DFT results

DFT (PBEsol) run on rhombohedral SSbSc₂ (R3̄m, no. 166) finished: elastic Debye temperature θ_D = 386.6 K
WC run on trigonal Br₆InPbSc (P312, no. 149) finished: elastic Debye temperature θ_D = 104.5 K
DFT (r2SCAN) run on tetragonal GaPd₂Pt (P4/mmm, no. 123) finished: elastic Debye temperature θ_D = 282.9 K
DFT (PBEsol) run on monoclinic Al₇CdIr₂Sr₂ (P2/m, no. 10) finished: elastic Debye temperature θ_D = 325.1 K
DFT (r2SCAN) run on monoclinic AgO₂Pt (P2/m, no. 10) finished: elastic Debye temperature θ_D = 264.8 K
DFT (PBEsol) run on tetragonal MgOs₂Ta (P4/mmm, no. 123) finished: elastic Debye temperature θ_D = 346.6 K
DFT (PBEsol) run on rhombohedral BrI₆Rb (R3̄m, no. 166) finished: elastic Debye temperature θ_D = 93.24 K
DFT (PBEsol) run on Sr2ZnSb2 (Cmc21) finished: elastic Debye temperature θ_D = 209.5 K; vs experiment: Sr2ZnSb2 (P63/mmc): Debye temperature = 227 K (polycrystal, from elastic constants, from room-temperature ultrasonic sound velocities)
PET-OMat-S (machine-learned potential) run on RuAl2 (Pnma) finished: elastic Debye temperature θ_D = 503.3 K; vs experiment: RuAl2 (orthorhombic TiSi2 type, Fddd): Debye temperature = 520 K (ceramic, from elastic constants, ultrasonic pulse echo)
PET-OMAD-S (machine-learned potential) run on tetragonal AgCa₂ (I4/mmm, no. 139) finished: elastic Debye temperature θ_D = 212.6 K
DFT (r2SCAN) run on orthorhombic In₄NP₂Sb (Pmm2, no. 25) finished: elastic Debye temperature θ_D = 274.9 K
SevenNet-0+D3(BJ) (machine-learned potential) run on monoclinic N₂SnZn (P2₁/c, no. 14) finished: elastic Debye temperature θ_D = 387.7 K
DFT (PBEsol) run on orthorhombic Al₄CuNiRh₂ (Amm2, no. 38) finished: elastic Debye temperature θ_D = 474.3 K
DFT (r2SCAN) run on trigonal AlNaSe₂ (P3̄m1, no. 164) finished: elastic Debye temperature θ_D = 337.5 K
DFT (r2SCAN) run on monoclinic Co₂Nb₃Si₄Ti (C2, no. 5) finished: elastic Debye temperature θ_D = 610.4 K
hybrid DFT (HSE06) run on perovskite CaO₃Ti (Pnma, no. 62) finished: elastic Debye temperature θ_D = 791.6 K; vs experiment: Debye temperature = 750 K (perovskite, from elastic constants, from room-temperature mean sound velocity)